ZrPdGe [No. 62], (010) surface, d_slab = 7.9 Å / r²SCAN / work function φ: 4.28 eV
LaPt2ZnSi [No. 129], (100) surface, d_slab = 6.3 Å / vdW-DF2 (remark: doubtful: it includes the strain energy of another functional's geometry) / surface energy: 0.78 J/m2
Ti4VPd3 [No. 123], neutral Pd vacancy defect (Va(Pd)) (site 2 of 2), 32 atoms per supercell / GGA-PBEsol / D(E) averaged from about 0.4 eV below to about 0.4 eV above EF: 1.179 states/eV per atom / DOS spin polarization near EF: 0.07 %
TaMo4N5 [No. 38], neutral interstitial N (N(i)), 50-atom cell, chemical potentials of the pure elements / PET-OMat-S (machine-learned potential) / formation enthalpy: 4.04 eV
Ag5Cu4 [I4/mmm] / r2SCAN+SOC / D(E) averaged from about 0.2 eV below to about 0.2 eV above EF: 0.295 states/eV per atom
IrNiSe4 [No. 12] / rVV10 / D(E) averaged from about 0.2 eV below to about 0.2 eV above EF: 0.473 states/eV per atom / polycrystalline shear modulus in the Voigt-Reuss-Hill approximation: 27.25 GPa / E_Hill: 71.23 GPa / Poisson's ratio (Hill): 0.307
BaAg2Sb2 [P4/nmm] / r²SCAN / ΔHf: -0.58 eV atom⁻¹
Ti6CoSe2 [No. 189], (10-10) surface, d_slab = 17.8 Å / GGA-PBEsol / D(E) averaged from about 0.2 eV below to about 0.2 eV above EF: 0.853 states/eV per atom / DOS spin polarization near EF: 5.10 % / largest atomic spin magnetic moment: 0.465 μ_B
CaIrO3-type NaCoF3 / GGA-PBEsol / D(E) averaged from about 0.4 eV below to about 0.4 eV above EF: 0.674 states/eV per atom / DOS spin polarization near EF: -99.79 % / largest atomic spin magnetic moment: 2.611 μ_B; vs experiment: NaCoF3 (Pnma): ordered moment = 2.89 μB (for Co, 4 K, powder neutron diffraction)
UBiTe [No. 129] / HSE (remark: doubtful: it includes the strain energy of another functional's geometry) / ΔHf: -1.01 eV atom⁻¹
SrLaAuIn [No. 216], neutral In vacancy defect (VIn), 32-atom cell, chemical potentials of the pure elements / PET-OMAD-S (machine-learned potential) / formation enthalpy: 0.71 eV
CdZn4Se4Te [R3m] / r2SCAN+SOC (remark: doubtful: it includes the strain energy of another functional's geometry) / ΔHf: -0.72 eV atom⁻¹